| Formula | Symmetry | Case | experiment | Theory | Remark | Result |
|---|---|---|---|---|---|---|
| Ga4Ni3Pt | R3, rhombohedral | biaxially strained by +1.5% in the (0001) plane, cell otherwise fixed | - | DFT (PBE) | - | mean density of states in a window of roughly ±0.2 eV centred on EF 0.340 states/eV per atom; strain-induced change in total energy 5.107 meV per atom; average in-plane stress (tensile positive) 4.386 GPa |
| tetragonal RhTi | - | - | - | DFT (PBE) | - | mean density of states in a window of roughly ±0.2 eV centred on EF 1.238 states/eV per atom; mean Fermi velocity ⟨vF⟩ 3.546 10⁵ m/s |
| B2 titanium aluminide | Pm-3m, cubic | - | - | DFT (PBE) | - | mean density of states in a window of roughly ±0.2 eV centred on EF 1.162 states/eV per atom; mean Fermi velocity ⟨vF⟩ 2.713 10⁵ m/s |
| VTi2Hf2Si3 | Pm, monoclinic | - | - | DFT (PBEsol) | - | mean density of states in a window of roughly ±0.2 eV centred on EF 0.673 states/eV per atom; spin polarisation in the vicinity of the Fermi level 2.64 %; highest spin moment of any atom 0.576 μ_B |
| MoZr3N4 | Cmmm, orthorhombic | P = 12 GPa | - | r2SCAN meta-GGA | - | mean density of states in a window of roughly ±0.2 eV centred on EF 0.262 states/eV per atom |
| Al2RuWTi | I4mm, tetragonal | +1% [100] uniaxial strain | - | LAK | - | mean density of states in a window of roughly ±0.2 eV centred on EF 0.638 states/eV per atom |
| TiNb2MoN4 | P3m1 | +1% biaxial strain in the (11-20) plane, other dimensions held | - | revPBE | - | mean density of states in a window of roughly ±0.2 eV centred on EF 0.396 states/eV per atom |
| HfNbCN | R3m | - | - | WC | - | mean density of states in a window of roughly ±0.2 eV centred on EF 0.337 states/eV per atom; mean Fermi velocity ⟨vF⟩ 6.559 10⁵ m/s |
| ZnMn2Ni | P4/mmm, tetragonal | - | - | DFT (PBEsol) | - | mean density of states in a window of roughly ±0.2 eV centred on EF 0.587 states/eV per atom; mean Fermi velocity ⟨vF⟩ 2.925 10⁵ m/s; spin polarisation in the vicinity of the Fermi level -44.53 %; VRH shear modulus G 63.15 GPa; Hill-averaged Young's modulus 165.8 GPa; elastic stiffness coefficient c11 284.4 GPa |
| ordered Ti0.5Zr0.5 | Pmmn, orthorhombic | - | - | DFT (PBE) | - | mean density of states in a window of roughly ±0.2 eV centred on EF 1.124 states/eV per atom |
| copper(I) telluride (Cu2Te) | F-43m, cubic | - | - | DFT (PBE) | - | mean density of states in a window of roughly ±0.2 eV centred on EF 0.259 states/eV per atom; mean Fermi velocity ⟨vF⟩ 4.688 10⁵ m/s |
| VTaTiSi6 | P2, monoclinic | - | - | AM05 | - | mean density of states in a window of roughly ±0.2 eV centred on EF 0.290 states/eV per atom |
| ZnSn2CuO4 | P4mm, tetragonal | - | - | r2SCAN+rVV10 | doubtful | mean density of states in a window of roughly ±0.2 eV centred on EF 0.304 states/eV per atom |
| WNbS4 | Cm, monoclinic | sheared by +3.6% between the [001] and [010] axes | - | PBE+D3(BJ) | - | mean density of states in a window of roughly ±0.2 eV centred on EF 0.453 states/eV per atom; strain-induced change in total energy 6.005 meV per atom; τ 2.971 GPa |
| TaNb2N3 | P-6m2 | - | - | DFT-LDA | - | mean density of states in a window of roughly ±0.2 eV centred on EF 0.107 states/eV per atom |
| NbAlAs2Cl2 | P2/m, monoclinic | - | - | LDA (VWN) | doubtful | mean density of states in a window of roughly ±0.2 eV centred on EF 0.475 states/eV per atom |
| BP | P63/mmc | - | - | r2SCAN meta-GGA | - | mean density of states in a window of roughly ±0.2 eV centred on EF 0.251 states/eV per atom; mean Fermi velocity ⟨vF⟩ 11.23 10⁵ m/s |
| C3Si7 | R3m | - | - | r2SCAN meta-GGA | - | mean density of states in a window of roughly ±0.2 eV centred on EF 0.157 states/eV per atom |
| AgCuB2C2 | P-3m1, trigonal | - | - | vdW-DF-cx | - | mean density of states in a window of roughly ±0.2 eV centred on EF 0.166 states/eV per atom |
| CoNiSi4 | P4/mmm | -1% biaxial strain in the (001) plane | - | DFT (PBEsol) | - | mean density of states in a window of roughly ±0.2 eV centred on EF 0.190 states/eV per atom; strain-induced change in total energy 1.485 meV per atom; average in-plane stress (tensile positive) -2.183 GPa |
| cubic barium metaplumbate | Pm-3m, cubic | - | - | SCAN | - | mean density of states in a window of roughly ±0.2 eV centred on EF 0.116 states/eV per atom |
| V2S3Se | - | sheet, on the lattice of Sn2S3Se | - | DFT-LDA | - | mean density of states in a window of roughly ±0.2 eV centred on EF 0.679 states/eV per atom; spin polarisation in the vicinity of the Fermi level 97.69 %; highest spin moment of any atom 1.175 μ_B |
| Cu2YBaO5 | P4/mmm, tetragonal | biaxially strained by -2.25% in the (001) plane, cell otherwise fixed | - | DFT (PBE) | - | mean density of states in a window of roughly ±0.2 eV centred on EF 0.475 states/eV per atom; average in-plane stress (tensile positive) -9.720 GPa |
| In3AlN2As2 | C2 | - | - | DFT (PBEsol) | - | mean density of states in a window of roughly ±0.2 eV centred on EF 0.045 states/eV per atom |
| ReMoTe4 | - | freestanding sheet | - | r2SCAN meta-GGA | - | mean density of states in a window of roughly ±0.2 eV centred on EF 0.339 states/eV per atom |
| antimony tetroxide (SbO2) | Fm-3m, cubic | - | - | DFT (PBE) | - | mean density of states in a window of roughly ±0.2 eV centred on EF 0.545 states/eV per atom; mean Fermi velocity ⟨vF⟩ 3.388 10⁵ m/s; energy per atom referenced to the C2/c structure 280.8 meV per atom |
| InGaBiCl | P3m1 | - | - | r2SCAN meta-GGA | - | mean density of states in a window of roughly ±0.2 eV centred on EF 0.313 states/eV per atom |
| Al4N3P | Amm2 | - | - | r2SCAN meta-GGA | - | mean density of states in a window of roughly ±0.2 eV centred on EF 0.020 states/eV per atom |
| Co | Im-3m | - | Co (Im-3m): ordered moment = 1.7 μB (film, for Co) | r2SCAN meta-GGA | - | mean density of states in a window of roughly ±0.2 eV centred on EF 0.941 states/eV per atom; mean Fermi velocity ⟨vF⟩ 4.998 10⁵ m/s; spin polarisation in the vicinity of the Fermi level -71.56 %; highest spin moment of any atom 2.032 μ_B |
| TaZnSrO4 | I4mm, tetragonal | - | - | revPBE | - | mean density of states in a window of roughly ±0.2 eV centred on EF 0.324 states/eV per atom |
| Mo4NbTi | P2/m, monoclinic | - | - | DFT (PBEsol) | - | mean density of states in a window of roughly ±0.2 eV centred on EF 0.760 states/eV per atom |
| ZnZrP | P-62m, hexagonal | - | - | DFT (PBEsol) | - | mean density of states in a window of roughly ±0.2 eV centred on EF 0.572 states/eV per atom |